DFT results

When gaseous Fe(CO)⁻ (quartet, anion of: carbonyliron) is calculated with ωB97X-D3(BJ), the R_Fe–C is 1.778 angstrom.
When the gas-phase dissociation InH(NMe2)2 → InH(NMe2) + NMe2 is calculated with B2GP-PLYP-D3(BJ)//ωB97X-D3(BJ) (remark: not checked against measurements), the D_0 is 2.51 eV.
We ran ωB97M-V//ωB97X-D3(BJ) on gaseous Rh(NMe2)⁺ (cation of: (dimethylamido)rhodium) (remark: a ground state's spin is unsure) and found that its 2S+1 (ground state) is 4.
When gaseous Mo(EtCp)H2⁺ (triplet, rearranged, cation of: (ethylcyclopentadienyl)dihydridomolybdenum) is calculated with ωB97X-D3(BJ), the ZPVE is 4.263 eV.
When the water-solvated [Bi(C₆H₅O₇)(H₂O)₄] complex (distorted capped trigonal prismatic, singlet, ligand bound by 1 alcohol O and 2 carboxyl O, protonated at carboxyl O; ligand, in any protonation state: citrate) is calculated with B3LYP-D4/C-PCM with no outer waters, the bond length from Bi to the ligand's alcohol O is 2.181 Å, the bond length r(Bi–O) to the ligand's carboxyl group is 2.321 angstrom, the distance from Bi to the nearest coordinated water oxygen is 2.614 angstrom and the max. bismuth–water bond length r(Bi–Ow) is 2.695 angstrom.
We ran RPBE on Au4 cluster on Al(111) (unreacted with the surface) (remark: the same calculation in r2SCAN+rVV10 missed its lab check; a larger cell may hold a lower, longer shape) and found that its energy of the heaped or upright form less the flat-lying form is 0.55 eV.
We ran RPBE//r2SCAN+rVV10 on the reaction OH(surface) + HCl(g) → Cl(surface) + H2O(g) on GaN(0001), with OH on three in four of the top Ga atoms and H2O on the rest, after replacing 2.9 OH per nm² by Cl (1.05 nm² cell) (remark: not checked against measurements; the polar slab has an unscreened field; the starting surface has a lower form) and found that its avg. reaction energy, zero to current coverage is -0.40 eV and its average ΔE of reaction over the coverage range from 1.0 per nm² to the present coverage is -0.36 eV.
When Pt₃In₇ (#229) is calculated with DFT (r2SCAN), the cell parameter a is 9.504 angstrom. In the lab, it shows a = 9.432 Å (single crystal, 295 K, single-crystal X-ray diffraction).
We ran r2SCAN+rVV10 on the ligand transfer F* + Zn(CH3)2 → CH3* + ZnF(CH3), which hands CH3 to a top Zn atom (originally bonded to 4 F and 1 O) on fluorinated wurtzite ZnO(101̄0) with 11.9 F/nm² (1.34 nm² cell) (remark: not checked against measurements; other bonds change too; the surface is metastable, as it has a lower form) and found that its net reaction energy including product desorption, relative to the separated reactants is 0.46 eV, its reaction energy before product desorption, relative to the separated reactants is -1.21 eV and its product desorption energy is 1.67 eV.
When gaseous TiCp(OH) (name: (cyclopentadienyl)(hydroxo)titanium) is calculated with ωB97X-D3(BJ), the Hirshfeld atomic charge of Ti is 0.35 e, the sum of Hirshfeld atomic charges over the C5H5 ligand is -0.09 e, the Hirshfeld charge on the OH ligand is -0.26 e, the Hirshfeld spin population on the Ti atom is 1.82, the Hirshfeld α − β electron population of the cyclopentadienyl ligand is 0.16 and the Hirshfeld spin population on the hydroxo ligand is 0.03.
We ran PBEsol with spin–orbit coupling + Boltzmann transport on fcc Ir(100) with 14.4 O atoms per nm², deposited at random and annealed (mean of 2 samples, 118 Å² surface cell) (remark: the same calculation in r2SCAN missed its lab check) and found that its surface diffuseness 1 − p (0 = fully specular) is 0.794 and its (ρ − ρ_bulk)·d per surface of a thick film is 6.10 μΩ cm nm.
When a Si atom (in H6NSi2; bonded to 3 H and N; one of 2 alike) of reacted trisilylamine (split into H6NSi2 (on Si) and SiH3 (on O)) on dried non-crystalline SiO₂ with strained, surface-exposed Si and free OH at an areal density of 1.4 nm⁻² (coverage 0.69 per nm²) is calculated with PBEsol ΔSCF on r2SCAN+rVV10 geometries (remark: its lab check passed, but had no case like this; one small patch, and a learned potential made the glass; the surface is metastable, as it has a lower form; other products may be lower), the Si 2p3/2 BE (vs. E_vac of the adsorbate-free surface, one-point calibration to experiment) is 106.84 eV and the binding energy offset of the silicon 2p3/2 photoemission peak from the substrate's own peak is -1.73 eV.
We ran r2SCAN+rVV10 on the reaction Hf-O + HBr → Hf-Br + H-O of one molecule with one Hf-O bond in HfO₂ (amorphous) (at one 1.92 Å bond picked for a low transition state, with the attacked Hf bonded to 7 O, and the leaving O to 2 Hf at an angle of 113° to the bond, before the molecule comes) (remark: a learned potential made the glass) and found that its Bader effective charge of the Hf being attacked is 2.59 e and its Bader effective charge of the departing O atom is -1.23 e.
When an O atom (bonded to 1 Ga and 3 Zn at 1.87 to 2.43 Å) in amorphous indium gallium zinc oxide with an atomic ratio of In:Ga:Zn = 1:3:2 (defect-free, quenched sample 7) is calculated with HSE06 on r2SCAN geometries (remark: such values missed their lab check; a learned potential made the glass), the ¹⁷O NMR quadrupolar coupling parameter C_Q is 3.08 MHz.
We ran DFT (LDA) on wurtzite Al₀.₈₃Sc₀.₁₇N alloyed with Lu at 16.7% of the cation sites (stress-free, one quasi-random Al32Sc8Lu8N48 cell, single domain) (remark: not checked against measurements) and found that its stiffness tensor element c11 is 292 GPa, its stiffness tensor element c12 is 152 GPa, its stiffness tensor element c13 is 137 GPa, its stiffness tensor element c33 is 207 GPa and its stiffness tensor element c44 is 94 GPa.
We ran r2SCAN with HSE06 band edges on As replacing F (As(F)) in rutile magnesium fluoride (remark: an unsure finite-size correction; the host's gap may be too narrow) and found that its (2+/3+) CTL above the VBM is 3.32 eV, its (2+/3+) CTL below the CBM is 6.15 eV, its (+/2+) CTL above the VBM is 4.66 eV and its (+/2+) CTL below the CBM is 4.81 eV.
We ran PBEsol ΔSCF on r2SCAN+rVV10 geometries on a surface Ga atom (bonded to 3 O, and to O of the adsorbate; 0.1 Å below the adsorbate-free surface's top heavy atom; Ga-O 1.81 to 1.87 Å, Ga-adsorbate O 1.87 Å) beside reacted acetic acid (split into C2H3O2 (on Ga) and H (on O)) on bare β-Ga2O3(010) (coverage 0.73 per nm²) (remark: its lab check passed, but had no case like this; the surface is metastable, as it has a lower form; other products may be lower) and found that its binding energy offset of the gallium 2p3/2 photoemission peak from the substrate's own peak is 0.76 eV.
We ran r2SCAN on r2SCAN+rVV10 geometries on a C atom (bonded to H, C and 2 Co) of intact adsorbed dicobalt hexacarbonyl tert-butylacetylene on clean a-InGaZnO₄ slab (coverage 0.86 per nm²) (remark: one small patch, and a learned potential made the glass) and found that its ground-state q_Bader(C) is -0.34 e, its final-state Bader charge of C, including the core-hole charge is -1.25 e and its gain in QTAIM electron population of the adsorbate due to the core hole (exaggerates the charge transfer) is 0.09.
We ran LAK on r2SCAN geometries on an O atom (bonded to 2 Ga and 1 Zn at 1.82 to 2.02 Å) in amorphous indium gallium zinc oxide with an atomic ratio of In:Ga:Zn = 1:2:1 (defect-free, quenched sample 3) (remark: such values missed their lab check; a learned potential made the glass) and found that its ¹⁷O NMR quadrupolar coupling parameter C_Q is 4.52 MHz.
We ran r2SCAN+rVV10 on Zr(NMe2)4 adsorbed on hydroxylated anatase TiO2(001), with 4.7 terminal OH per nm² (coverage 0.78 per nm², intact) (remark: the real surface's reconstruction is left out; at best metastable, as a reacted form is lower in r2SCAN+rVV10) and found that its shortest Zr-O bond length between adsorbate and surface is 2.19 angstrom, its shortest N-Ti bond length between adsorbate and surface is 2.12 angstrom, its largest-magnitude change in Zr-N bond length on adsorption (signed) is 0.182 angstrom, its largest-magnitude change in C-N bond length on adsorption (signed) is 0.030 angstrom and its largest-magnitude change in C-H bond length on adsorption (signed) is -0.011 angstrom.
When the formation of 2 N* from N₂* on the Si-terminated (112) facet of tetragonal MoSi₂ initially covered by 9.7 N adatoms per nm² (1.24 nm² cell) is calculated with harmonic transition-state theory on r2SCAN+rVV10//rev-vdW-DF2 (remark: the same calculation in rev-vdW-DF2 missed its lab check on clean surfaces' barriers; the layer has a lower arrangement that the search missed; the surface itself rearranges; may include a further rebuilding of the surface), the log₁₀ of the reaction probability per gas-surface collision at 300 °C, without blocking by the layer is -7.5.
When Zr(NEtMe)4 adsorbed on bare Mo(110) (coverage 0.65 per nm², intact) is calculated with rev-vdW-DF2, the shortest N-Mo bond length between adsorbate and surface is 2.28 angstrom.
We ran ωB97M-V//ωB97X-D3(BJ) on the gas-phase dissociative ionization e⁻ + As(tBu)Cl2 → As(tBu)Cl⁺ + Cl + 2 e⁻ (remark: not checked against measurements) and found that its thermodynamic energy threshold E_thr at 0 K is 11.15 eV.
We ran r2SCAN with HSE06 band edges on Cl on N's site in BN (F-43m) (remark: an unsure finite-size correction; such peaks were too low in GaN) and found that its peak photon energy emitted if hole capture by the +1 charge state is radiative is 3.59 eV.
When a C atom (bonded to 3 F and C; one of 2 alike) of intact adsorbed hexafluoroacetylacetone (enol) on bare cubic TaN(100), distorted (coverage 0.65 per nm²) is calculated with PBEsol ΔSCF on r2SCAN+rVV10 geometries (remark: not checked against measurements; the thin slab distorts; the surface is metastable, as it has a lower form; the slab is probably too thin, so it may be 0.4 eV off), the core-level C 1s binding-energy shift (relative to C bonded to 3 F and C in gaseous Hhfac, 1.34, 1.34, 1.34 and 1.52 Å from its heavy neighbours, after adding the adsorbate-free surface's work function) is -3.41 eV.
We ran TASK on V_O near the a-HfO₂/a-In₂O₃ interface (6.5 Å into the amorphous In2O3 from interface 2, at a site bonded to 4 In) (remark: one site in one model; a metastable level in HSE06; the glass itself may hold the carrier; not converged with the cell's size; the same calculation in HSE06 missed its lab check) and found that its (+1/0) charge transition level above the VBM of amorphous In₂O₃ is 1.03 eV.
When Mg replacing Hf (Mg(Hf)) in HZO (HfZrO₄) (#65) (in the growth that favours it most, with chemical potentials relative to the elements of -4.85 eV for Mg and -9.21 eV for Hf) is calculated with r2SCAN with HSE06 band edges (remark: the host itself is unstable; the chemical potentials are unsure; not checked against measurements), the defect formation energy at the valence band maximum (q = 0) is 3.92 eV, the defect formation energy at the valence band maximum (q = -2) is 5.08 eV and the E_form (EF at midgap) is -0.21 eV.
We ran rev-vdW-DF2//r2SCAN+rVV10 on the reaction C4H10O3P* + H2 → BuPO3H2 + H* at a full inhibitor layer of butylphosphonic acid (bound by BuPO3H2 → PC4H10O3* + ½ H2; 5.7 per nm²) on bare Ru(0001) (1.57 nm² cell) (remark: r2SCAN+rVV10 missed its lab check on layers' densities and losses; includes a rearrangement of the surface) and found that its activation barrier from the adsorbed state is 0.94 eV.
When the gas-phase reaction Zr(MeCp)I3 → Zr(MeCp)I2 + I is calculated with ωB97M-V//PBE0-D3(BJ) (remark: not checked against measurements), the bond strength as the dissociation enthalpy at T = 298 K is 296.2 kJ/mol, the reaction Gibbs energy, ΔrG, at T = 298 K and p = 1 bar is 252 kJ/mol, the reaction Gibbs energy, ΔrG, at T = 500 K and p = 1 bar is 220 kJ/mol and the reaction Gibbs energy, ΔrG, at T = 700 K and p = 1 bar is 189 kJ/mol.
When the reaction SiH2(g) → SiH2* (addition to dangling bonds; the Si atom bridges the two sites) at two neighbouring rebonded atoms at a step's foot (bare Si and bare Si) on clean Si(001)-2×1 with rebonded SB steps (4.73 nm² cell) is calculated with RPBE//r2SCAN+rVV10 (remark: not checked against measurements; a structure isn't fully relaxed; its electronic state is in doubt; the steps were kept buckled, though a level form with spins is lower in some methods), the product energy referenced to the separated reactants is -3.26 eV.
We ran HSE06 on r2SCAN geometries on slip by 1/6[112̄] on the (111) plane in aluminum nitride (AlN) (#216) (in the glide set) (remark: not checked against measurements) and found that its unstable SFE with out-of-plane relaxation only is 2281 mJ/m² and its generalized stacking fault energy (GSFE) at the end of the slip path, relaxed only normal to the fault plane is -184 mJ/m².
When gaseous Nb(NtBu)Cl3 is calculated with PBE0-D3(BJ), the Nb-N internuclear separation (center-ligand) is 1.715 angstrom, the Nb-Cl internuclear separation (center-ligand) is 2.295 angstrom, the IAO partial charge of the central Nb atom is 1.24 e and the QTAIM charge on the central Nb is 2.31 e.